formula  symmetry  system  theory  result  expt.
Sn$_3$SiO$_8$  Cmmm  (100)-plane biaxial strain: +2%  PBE+D3(BJ)  calculated band gap 0.4 eV  -
calcite-type ZnCO$_3$  -  under biaxial strain of +1.6% in the (0001) plane, other dimensions fixed  DFT-PBEsol  static dielectric constant 11  unstrained ZnCO3 (smithsonite, R-3c): static permittivity 9.5
MgZnO2  P3m1  at 5 GPa  DFT-r2SCAN  lowest optical phonon at the zone centre (negative if imaginary) 132.3 cm⁻¹; mean electronic relative permittivity 3.406; long-wavelength refractive index (mean over directions) 1.846  -
AlGaO$_3$  R3c  under biaxial strain of +1% in the (0001) plane, other dimensions fixed  DFT (LDA)  hole mass (harmonic mean over directions) 1.536 m_e; mean in-plane stress, positive in tension 6.060 GPa  -
ZnMgTe$_2$  Cmmm  -  mBJ  calculated band gap 2.6 eV  -
YLuCl6  -  sheet, +3% biaxial strain in its plane  DFT-r2SCAN  ionization energy 8.7 eV  -
TiHf$_3$S$_8$  P2/m  -  PET-OMAD-S+D3(BJ) (machine-learned potential)  lowest optical phonon at the zone centre (negative if imaginary) 36.19 cm⁻¹  -
AlInO$_3$  R3c  under biaxial strain of +1% in the (10$\bar{1}$0) plane, other dimensions fixed  GW (G0W0@PBEsol)  calculated band gap 3.7 eV  -
NbV$_2$TiO$_8$  C2/m  -  DFT-PBE  shortest distance from O to its first shell of neighbours 1.958 Å; longest distance from O to its first shell of neighbours 2.014 Å  -
Ga$_2$TeS  P$\bar{6}$m2  -  r²SCAN+rVV10  volume 26 Å³ per atom  -
Mn$_4$O$_3$S$_3$  R32  under biaxial strain of +3% in the (0001) plane, other dimensions fixed  DFT-PBE  magnetic moment 0.0 μB per atom  -
GaInTe$_2$  P6$_3$mc  -  PBE+D3(BJ)  density 5.604 g/cm³; mean distance to the nearest neighbour 2.696 Å; lattice constant a 4.188 Å; lattice constant c 17.16 Å; mean distance from the Te site to its 3 nearest neighbours 2.774 Å  -
V$_2$Sb$_2$Fe$_2$O$_9$  P2$_1$/c  -  PBE+U  lattice constant a 6.146 Å; lattice constant b 8.410 Å; lattice constant c 8.114 Å; β of the conventional cell 90.10 °  -
Nb  Im-3m  -  DFT (LDA)  volume 17 Å³ per atom  volume 17.98 Å³/atom (diffraction)
Mo$_3$Ti$_3$Hf$_2$N$_8$  Pm  +0.5% uniaxial strain parallel to [001]  DFT-PBE  lattice constant a 6.082 Å; lattice constant b 3.045 Å; lattice constant c 9.093 Å; density 8.879 g/cm³; mean distance to the nearest neighbour 2.116 Å; shortest distance from N to its first shell of neighbours 2.078 Å  -
ZrSi3O8  Cmmm  -  DFT-PBEsol  density 4.646 g/cm³; mean distance to the nearest neighbour 1.813 Å; lattice constant a 6.023 Å; lattice constant b 6.300 Å; lattice constant c 5.718 Å; mean distance from the Si site to its 6 nearest neighbours 1.820 Å  -
LuCN  C2/m  -  DFT-PBEsol  calculated band gap 0.5 eV  -
InMo$_4$Se$_8$  F$\bar{4}$3m  +1.5% uniaxial strain parallel to [110]  DFT-PBEsol  volume 21 Å³ per atom  -
GaAlB$_4$N$_6$  Pm  under biaxial strain of -3% in the (001) plane, other dimensions fixed  CHGNet 0.3.0 (machine-learned potential)  energy relative to the unstrained cell 25.70 meV/atom; mean in-plane stress, positive in tension -17.91 GPa  -
rock salt ZrN  -  -  rev-vdW-DF2  density of states within about 0.2 eV of the Fermi level 0.335 states/eV per atom; mean Fermi velocity 10.14 10⁵ m/s  -
BiY$_4$AsO$_4$  C2/m  -1.5% uniaxial strain parallel to [010]  vdW-DF  density of states within about 0.2 eV of the Fermi level 0.141 states/eV per atom; energy relative to the unstrained cell 1.496 meV/atom; uniaxial stress, positive in tension -1.360 GPa  -
rock salt YN  -  under biaxial strain of +1.6% in the (001) plane, other dimensions fixed  DFT-r2SCAN  energy relative to the unstrained cell 8.943 meV/atom; mean in-plane stress, positive in tension 6.114 GPa  -
CrLaSb$_3$  Pbcm  -  SevenNet-l3i5 (machine-learned potential)  formation energy -0.5 eV per atom  -
TiEuGe$_2$  Cmmm  -  PBE+U  lattice constant a 6.002 Å; lattice constant b 21.05 Å; lattice constant c 8.393 Å  -